Q: What does r²SCAN with spin-orbit coupling give for Al2BiP (space group I-42d)?
A: The overall share of the valence edge's spins on one axis in r2SCAN is 50 %, the spin splitting at the conduction edge in r2SCAN is 0.000 meV, the linear coefficient of the conduction edge's spin splitting in r2SCAN is 0.01 eV Å, the share of Rashba's pattern in the conduction edge's spins in r2SCAN is 0.00 % and the valley splitting of the valence edge in r2SCAN is 0.000 meV.

Task: estimate the DFT-r2SCAN result for LuHfPt2Sn2 (space group No. 122).
Answer: volume 22.2 Å³/atom

Task: estimate the r²SCAN with the coupling to phonons result for BaZnGa (space group No. 191) (spin-orbit: if heavy).
Answer: Sommerfeld coefficient γ in r2SCAN, with any correction for spin-orbit coupling 7.09 mJ/(mol K²)

Q: What does r²SCAN, Reuss's bound at 300 K give for monoclinic indium orthotantalate?
A: The Reuss bulk modulus at 300 K by r2SCAN is 185.5 GPa.
When InTaO4 (P2/c) is measured, the bulk modulus is 179 GPa (powder, X-ray diffraction under pressure).

Q: What does AMSET without the carriers' screening of phonons (r²SCAN's bands fitted to HSE06's, with spin-orbit coupling) give for sulvanite-type copper tantalum telluride (temperature: 300, bands: hse06, carriers: holes, doping: 19)?
A: The Seebeck coefficient with 10¹⁹ holes per cm³ at 300 K by AMSET is 262 μV/K, the peak power factor with holes at 300 K by AMSET is 25.8 μW/(cm K²), the peak power factor with holes at 300 K by AMSET along the best axis is 25.8 μW/(cm K²), the ratio of the best axis's peak power factor with holes at 300 K by AMSET to the worst axis's at that doping is 1.0 and the peak figure of merit with holes at 300 K for an assumed lattice is 0.58.

Task: estimate the AMSET without the carriers' screening of phonons (r²SCAN's bands fitted to HSE06's, with spin-orbit coupling) result for SiC2 (silicon dicarbide) (space group No. 166) (temperature: 900, bands: hse06, carriers: holes, doping: 19).
Answer: mobility of holes at 900 K by AMSET 58 cm²/(V s), mobility of holes at 900 K by AMSET along the second-best axis 49 cm²/(V s), share of polar phonons in the pure crystal's scattering of holes at 900 K 85 %, rate at which polar phonons scatter holes in the pure crystal at 900 K 70.6 per ps, mobility with 10¹⁹ holes per cm³ at 900 K by AMSET 43 cm²/(V s) and conductivity with 10¹⁹ holes per cm³ at 900 K by AMSET 68 S/cm

Task: estimate the DFT-r2SCAN result for Ba2Ge (space group No. 225).
Answer: shear modulus 12 GPa and Young's modulus 30 GPa

Q: What does HSE06, with r²SCAN's spin-orbit correction give for BaGe2PN5 (space group P212121)?
A: The theoretical band gap in the photodiode is 4.06 eV.